V2Al (I4/mmm) by PBEsol+DMFT → calculated band-gap energy 0.00 eV
Al2SSe2 (Cc) by HSE06 → calculated band-gap energy 3.68 eV
Rb3Br2Cl (Cmcm), at the lattice parameters of Cs3Br2Cl by HSE06 → calculated band-gap energy 5.15 eV
Cs5AuO2Se (P4/mmm), on the lattice of Cs5AuO2Te by PBEsol → calculated band-gap energy 1.21 eV
Rb2KTlI4 (P2/m), uniaxial [100] strain of +1.2% by DD-r2SCANH → calculated band-gap energy 5.59 eV
Ta5Ru3 (Cmmm) by HSE06 → calculated band-gap energy 0.00 eV
InGaAlBSb4 (I-4) by PBE0 → calculated band-gap energy 1.57 eV
EuGe2-type calcium disilicide by r2SCAN → calculated band-gap energy 0.00 eV; vs experiment: CaSi2 (3-layer polytype, R-3m): band gap = 0 eV (metallic, no gap)
AlN (F-43m), at 3 GPa by DD-r2SCANH → calculated band-gap energy 5.49 eV; vs experiment: AlN (zincblende, F-43m) at ambient pressure: band gap = 5.4 eV (indirect)
AlB2-type magnesium diboride (P6/mmm), uniaxial [11-20] strain of +1.5% by HSE06 → calculated band-gap energy 0.00 eV; vs experiment: unstrained MgB2 (P6/mmm): band gap = 0 eV (a metal, no gap)
In2Ga2AlAs5 (I-4m2) by HSE06 → calculated band-gap energy 1.10 eV
CaZr2SeO8 (Cmmm), at the lattice parameters of CaZr2TeO8 by HSE06 → calculated band-gap energy 2.60 eV